{"formula": "Al4MgO8Zn", "sg": "#216", "xc": "SevenNet-l3i5 (machine-learned potential)", "shear modulus (Hill average) [GPa]": 94.48, "Young's modulus (Hill average) [GPa]": 242.6, "elastic constant C11 [GPa]": 263.7, "elastic constant C12 [GPa]": 148.8, "elastic constant C44 [GPa]": 131.8}
{"formula": "Cr2K3LiO8", "sg": "#164", "xc": "SevenNet-0 (machine-learned potential)", "shear modulus (Hill average) [GPa]": 8.80, "Young's modulus (Hill average) [GPa]": 24.19, "elastic constant C11 [GPa]": 47.02, "elastic constant C12 [GPa]": 32.41, "elastic constant C13 [GPa]": 15.80, "elastic constant C33 [GPa]": 67.80}
{"formula": "HfZn2", "sg": "#227", "case": "fixed HfCo2 cell", "xc": "PET-OMat-S (machine-learned potential)", "shear modulus (Hill average) [GPa]": 116.9, "Young's modulus (Hill average) [GPa]": 305.2, "elastic constant C11 [GPa]": 411.8, "elastic constant C12 [GPa]": 185.7, "elastic constant C44 [GPa]": 119.6, "Poisson's ratio (Hill average)": 0.305}
{"formula": "TiNbCo4Al2", "sg": "R-3m", "xc": "PET-OMat-S (machine-learned potential)", "shear modulus (Hill average) [GPa]": 107.1, "Young's modulus (Hill average) [GPa]": 267.9, "elastic constant C11 [GPa]": 322.2, "elastic constant C12 [GPa]": 107.3, "elastic constant C13 [GPa]": 104.9, "elastic constant C33 [GPa]": 330.6}
{"formula": "NbWSi", "sg": "P-62m", "xc": "PET-OMat-S (machine-learned potential)", "shear modulus (Hill average) [GPa]": 110.2, "Young's modulus (Hill average) [GPa]": 283.6, "elastic constant C11 [GPa]": 374.9, "elastic constant C12 [GPa]": 157.1, "elastic constant C13 [GPa]": 160.4, "elastic constant C33 [GPa]": 301.4}
{"formula": "BiO14Sb3Si4", "sg": "#166", "xc": "MACE-MPA-0+D3(BJ) (machine-learned potential)", "shear modulus (Hill average) [GPa]": 84.50, "Young's modulus (Hill average) [GPa]": 226.1, "elastic constant C11 [GPa]": 349.9, "elastic constant C12 [GPa]": 183.9, "elastic constant C13 [GPa]": 169.0, "elastic constant C33 [GPa]": 348.7}
{"formula": "In2GaAlSe6", "sg": "P-6m2", "xc": "SevenNet-l3i5 (machine-learned potential)", "shear modulus (Hill average) [GPa]": 15.41, "Young's modulus (Hill average) [GPa]": 42.05, "elastic constant C11 [GPa]": 77.43, "elastic constant C12 [GPa]": 60.09, "elastic constant C13 [GPa]": 33.68, "elastic constant C33 [GPa]": 66.43}
{"formula": "GaNO4", "sg": "#82", "xc": "GGA-PBEsol", "shear modulus (Hill average) [GPa]": 25.78, "Young's modulus (Hill average) [GPa]": 66.80, "elastic constant C11 [GPa]": 94.12, "elastic constant C12 [GPa]": 19.26, "elastic constant C13 [GPa]": 48.49}
{"formula": "GeMg2O6Zr", "sg": "#146", "xc": "SevenNet-0 (machine-learned potential)", "shear modulus (Hill average) [GPa]": 69.87, "Young's modulus (Hill average) [GPa]": 179.5, "elastic constant C11 [GPa]": 270.8, "elastic constant C12 [GPa]": 121.1, "elastic constant C13 [GPa]": 74.66, "elastic constant C33 [GPa]": 195.5}
{"formula": "TiSiO4", "sg": "P-421m", "xc": "MACE-MPA-0 (machine-learned potential)", "shear modulus (Hill average) [GPa]": 151.8, "Young's modulus (Hill average) [GPa]": 378.4, "elastic constant C11 [GPa]": 341.8, "elastic constant C12 [GPa]": 177.2, "elastic constant C13 [GPa]": 170.0, "elastic constant C33 [GPa]": 577.4}
{"formula": "AuCu2I3", "sg": "#156", "xc": "PET-OMAD-S (machine-learned potential)", "shear modulus (Hill average) [GPa]": 12.21, "Young's modulus (Hill average) [GPa]": 33.68, "elastic constant C11 [GPa]": 59.03, "elastic constant C12 [GPa]": 36.93, "elastic constant C13 [GPa]": 37.05, "elastic constant C33 [GPa]": 82.24}
{"formula": "rocksalt rubidium fluoride", "sg": "#225", "xc": "r²SCAN", "shear modulus (Hill average) [GPa]": 13.83, "Young's modulus (Hill average) [GPa]": 36.28, "elastic constant C11 [GPa]": 70.01, "elastic constant C12 [GPa]": 13.05, "Poisson's ratio (Hill average)": 0.311, "experiment": "shear modulus 12.84 GPa (rock salt, 295 K, Hill average of single-crystal constants, ultrasonic pulse), Young's modulus 33.35 GPa (NaCl structure, polycrystal, 298 K, Voigt-Reuss-Hill average of single-crystal constants, from single-crystal elastic constants), C11 57 GPa (rock salt, single crystal), C12 14.49 GPa (NaCl type, single crystal, 300 K, adiabatic), Poisson's ratio 0.299 (rock salt, 295 K, Hill average of single-crystal constants, ultrasonic pulse)"}
{"formula": "α-tungsten carbide", "xc": "MACE-MPA-0 (machine-learned potential)", "shear modulus (Hill average) [GPa]": 255.9, "Young's modulus (Hill average) [GPa]": 655.1, "elastic constant C11 [GPa]": 833.6, "elastic constant C12 [GPa]": 306.1, "elastic constant C13 [GPa]": 313.0, "elastic constant C33 [GPa]": 942.7, "experiment": "shear modulus 270 GPa (ceramic, typical value), Young's modulus 704 GPa, C11 720 GPa (single crystal, ultrasonic pulse-echo), C12 254 GPa (single crystal, ultrasonic pulse-echo), C13 267 GPa (single crystal), C33 972 GPa (single crystal, ultrasonic pulse-echo)"}
{"formula": "SSe2Sn6Te3", "sg": "#12", "xc": "PET-OMat-S (machine-learned potential)", "shear modulus (Hill average) [GPa]": 19.84, "Young's modulus (Hill average) [GPa]": 51.94}
{"formula": "CdAl3", "sg": "P-6m2", "xc": "DFT-LDA", "shear modulus (Hill average) [GPa]": 24.44, "Young's modulus (Hill average) [GPa]": 66.47, "elastic constant C11 [GPa]": 109.1, "elastic constant C12 [GPa]": 64.47, "elastic constant C13 [GPa]": 64.08, "elastic constant C33 [GPa]": 107.3}
{"formula": "C5N8Si", "sg": "#166", "xc": "MACE-MPA-0+D3(BJ) (machine-learned potential)", "shear modulus (Hill average) [GPa]": 149.5, "Young's modulus (Hill average) [GPa]": 385.8, "elastic constant C11 [GPa]": 662.1, "elastic constant C12 [GPa]": 379.9, "elastic constant C13 [GPa]": 67.51, "elastic constant C33 [GPa]": 518.2}
{"formula": "A-gadolinium(III) oxide", "xc": "PET-OMat-S+D3(BJ) (machine-learned potential)", "shear modulus (Hill average) [GPa]": 44.50, "Young's modulus (Hill average) [GPa]": 120.5, "elastic constant C11 [GPa]": 233.4, "elastic constant C12 [GPa]": 143.1, "elastic constant C13 [GPa]": 92.86, "elastic constant C33 [GPa]": 160.1, "experiment": "Gd2O3 (C2/m): shear modulus 58.8 GPa (polycrystal, room-temperature moduli extrapolated linearly to zero porosity); Gd2O3 (phase not stated): Young's modulus 124 GPa (ceramic, containing about 2% Tb, sintered at 1500 C)"}
{"formula": "ClCsGeI2", "sg": "#123", "xc": "r²SCAN", "shear modulus (Hill average) [GPa]": 13.81, "Young's modulus (Hill average) [GPa]": 34.60, "elastic constant C11 [GPa]": 50.14, "elastic constant C12 [GPa]": 5.64, "elastic constant C13 [GPa]": 11.89}
{"formula": "CdHfO7Si2", "sg": "#5", "xc": "MACE-MPA-0 (machine-learned potential)", "shear modulus (Hill average) [GPa]": 55.55, "Young's modulus (Hill average) [GPa]": 147.6}
{"formula": "FeNi2Pt", "sg": "#12", "xc": "MACE-MPA-0 (machine-learned potential)", "shear modulus (Hill average) [GPa]": 79.33, "Young's modulus (Hill average) [GPa]": 210.1, "Poisson's ratio (Hill average)": 0.324, "longitudinal speed of sound in a polycrystal [km/s]": 5.008, "transverse speed of sound in a polycrystal [km/s]": 2.554, "elastic Debye temperature [K]": 366.4}
{"formula": "Mo2S3Te5W2", "sg": "#6", "xc": "PET-MAD-S 1.6+D3(BJ) (machine-learned potential)", "shear modulus (Hill average) [GPa]": 23.73, "Young's modulus (Hill average) [GPa]": 58.20, "Poisson's ratio (Hill average)": 0.226}
{"formula": "BaCCd2Te", "sg": "#156", "xc": "PET-MAD-S 1.6 (machine-learned potential)", "shear modulus (Hill average) [GPa]": 26.15, "Young's modulus (Hill average) [GPa]": 66.91, "elastic constant C11 [GPa]": 77.64, "elastic constant C12 [GPa]": 32.44, "elastic constant C13 [GPa]": 35.82, "elastic constant C33 [GPa]": 93.56}
{"formula": "CuAu-ordered AsGa2Sb", "xc": "GGA-PBE", "remark": "doubtful", "shear modulus (Hill average) [GPa]": 27.81, "Young's modulus (Hill average) [GPa]": 70.66, "elastic constant C11 [GPa]": 85.25, "elastic constant C12 [GPa]": 33.07, "elastic constant C13 [GPa]": 35.34, "elastic constant C33 [GPa]": 83.49}
{"formula": "BaSrHfTiO6", "sg": "P4/nmm", "xc": "SevenNet-0 (machine-learned potential)", "shear modulus (Hill average) [GPa]": 98.22, "Young's modulus (Hill average) [GPa]": 245.2, "elastic constant C11 [GPa]": 292.5, "elastic constant C12 [GPa]": 104.7, "elastic constant C13 [GPa]": 91.48, "elastic constant C33 [GPa]": 302.2}